NbWSSe3 (P3m1), neutral Se vacancy (site 2 of 3), 24-atom cell, from the pure elements by rev-vdW-DF2 -> energy of formation 3.4 eV
LiPdO6Cl (P312), neutral Pd interstitial, 27-atom cell by PBE0@PBE -> calculated widest gap in the density of states around E_F 2.334 eV, calculated E_LUMO − E_HOMO 2.334 eV
Ni₂CoSi₆ (P3̄m1, #164), (101̄0)-oriented surface, 13.2 Å slab by r2SCAN (remark: doubtful: it includes the strain energy of another functional's geometry) -> surface energy per unit area 1.8 J/m2
Sn₃Ge₅CSi₃ (P3m1, #156) by rev-vdW-DF2 -> average DOS within approximately ±0.4 eV of the Fermi level 0.090 states/eV per atom
orthorhombic GeS, free-standing 2D crystal, N = 2 layers by HSE06@PBE -> calculated smallest direct gap 2.120 eV [experiment: bulk GeS (Pnma): smallest direct gap = 1.59 eV (single crystal, 295 K, photoreflectance)]
3R-NbS₂ (R3m, #160), free-standing 2D crystal, 1 ML by PBE+D3(BJ) -> heat of formation -1.1 eV per atom
SnFe₃ (Fm3̄m, #225), indium replacing tin, site fraction 1/8 by PBEsol -> a-axis length 5.919 angstrom, doped-site bond distance d_avg, averaged over the 8 nearest neighbours 2.574 angstrom, relative change in volume per atom 0.212 %
Mn₂CoFe₂ (I4mm, #107) by PBEsol -> a-axis length 2.773 angstrom, lattice parameter c 14.19 angstrom
ordered Ge₁.₅Si₁.₅C (P3m1, #156), aluminum replacing silicon (site 2 of 3), site fraction 1/12 by PBE (remark: doubtful: it includes the strain energy of another functional's geometry) -> ΔE_sub -1.7 eV
SnSi2Ge3 (Imm2) by HSEsol -> calculated smallest direct gap 1.112 eV
ordered In₀.₅Al₁.₅O₃ (R3, #146) by PBE -> total (electronic + ionic) dielectric constant 12
AlGa₂As₃ (P3m1, #156), (112̄0)-oriented surface, 8.0 Å slab by HSE06@PBE -> calculated smallest direct gap 2.124 eV
2H-AlN, (112̄0)-oriented surface, 7.8 Å slab by HSE06@PBE -> calculated smallest direct gap 3.951 eV [experiment: bulk AlN (wurtzite, P63mc): band gap = 6.23 eV]
WVN₂ (Imm2, #44), (100)-oriented surface, 5.7 Å slab by SevenNet-0 (machine-learned potential) -> surface energy per unit area 1.8 J/m2
Sn₅SiGe₆ (P31m, #157) by PBE -> maximum zone-centre vibrational frequency of the computational cell 340.4 1/cm, SiGe–SnGe mixing energy (P63mc endmembers as reference) 10.82 meV per atom
Hf3SSe5 (R3), sheet, 2 layers by LDA -> E_vac − E_CBM 5.3 eV
AgAu₂ (P3̄m1, #164), (112̄0)-oriented surface, 5.8 Å slab by EAM (force field) -> surface energy per unit area 1.1 J/m2
TaTiCN (R3m, #160), bismuth replacing tantalum, site fraction 1/7 by PBEsol -> ΔE_sub 7.3 eV
NbVO₄ (I4₁md, #109), (110)-oriented surface, 4.7 Å slab by PBE+U -> E_vac − E_CBM 4.7 eV
Mo2GeSi3 (Amm2), In substituting for Si (next to 3 Ge, 5 Mo and 2 Si), 5.56% In by PBEsol -> a-axis length 4.572 angstrom, b 4.572 angstrom, lattice parameter c 7.991 angstrom, doped-site bond distance d_avg, averaged over the 10 nearest neighbours 2.719 angstrom, relative change in volume per atom 1.802 %
ordered InSe₀.₅S₀.₅ (P3̄m1, #164) by PBE+D3(BJ) -> calculated band gap E_g 0.6 eV
MoCrCN (P3m1, #156) by SevenNet-l3i5 (machine-learned potential) -> cell volume per atom 10 A^3/atom
SnTiS₄ (Imma, #74), (110)-oriented surface, 5.0 Å slab by HSE06 -> calculated band gap E_g 1.6 eV
WTe2, Nb substituting for W in a sheet, 12.5% Nb by PBE -> average DOS within approximately ±0.4 eV of the Fermi level 0.245 states/eV per atom